Simulation summary

| Compound | Space group | Case | experimental value | Method | Remark | Calculated band gap [eV] |
|---|---|---|---|---|---|---|
| BiBrCa4ClP | P2/m | - | - | HSE06 | - | 1.30 |
| Mg3Pb4Se2Te5 | R3m | - | - | revPBE0 | - | 1.79 |
| GaO2SY | P4mm | lattice fixed to that of YAlO2S | - | optB88-vdW | - | 2.10 |
| Mo8W | I4/mmm | +3.6% (100) biaxial strain, out-of-plane dimension fixed | - | r2SCAN | - | 0.00 |
| Al2As2InN | Imm2 | biaxial ε_∥ = -2.25%, (100) plane | - | r2SCAN | - | 0.74 |
| Mg2Zn3S2Te3 | Imm2 | - | - | GW (G₀W₀@HSE06) | - | 2.52 |
| LiLuPtSn | F-43m | - | - | PBEsol | - | 0.76 |
| Cs3Bi2Br9 | P-3m1 | +3% biaxial strain in the (0001) plane | Cs3Bi2Br9 (P-3m1): optical gap 2.84 eV (at the exciton peak, at room temperature, by spectroscopic ellipsometry, on a single crystal) | GW (G₀W₀@r²SCAN) | - | 4.22 |
| Cd4SSe3 | Pm | - | - | r²SCANh | - | 1.71 |
| MgSSe5Zn5 | Pm | - | - | HSE06 | - | 2.65 |
| AlPtTi | P63/mmc | uniaxially strained by -1.2% along [11-20] | - | PBEsol | - | 0.00 |
| AgGaO4Zn2 | I-42m | - | - | HSE06 | - | 1.64 |
| AsGaIn4Sb4 | Imm2 | 3 GPa | - | HSE06 | - | 0.50 |
| Ni2Pt | P-3m1 | - | - | HSE06 | - | 0.00 |
| SnGe3O4 | R3 | - | - | SCAN0 | - | 3.54 |
| perovskite LaLuO3 | - | uniaxially strained by +1% along [100] | unstrained LaLuO3 (perovskite, Pnma): optical gap 5.6 eV | HSE06 | - | 6.29 |
| BaGa2PbO6 | R-3 | - | - | HSE06 | - | 3.78 |
| cubic perovskite O3SiSr | - | uniaxially strained by -1.5% along [110] | - | LC-ωPBE | - | 10.63 |
| Be2Si2AsP3 | C2 | - | - | r²SCAN+D3(BJ) | - | 1.29 |
| NaLi3Cu4S4 | C2/m | - | - | HSE12s | doubtful: this method may have relaxed the cell to another structure than the given one | 1.82 |
| AuInNiPd | Pmmm | biaxial ε_∥ = -3%, (001) plane | - | r2SCAN | - | 0.00 |
| ILuMoO4 | C2/m | - | - | HSE06 | - | 1.65 |
| MgO6Pt2Zn | R3 | - | - | vdW-DF3-opt1 | - | 1.12 |
| O4PtSr2 | Cmmm | lattice fixed to that of Ca2PtO4 | - | PBE0-1/3 | - | 4.13 |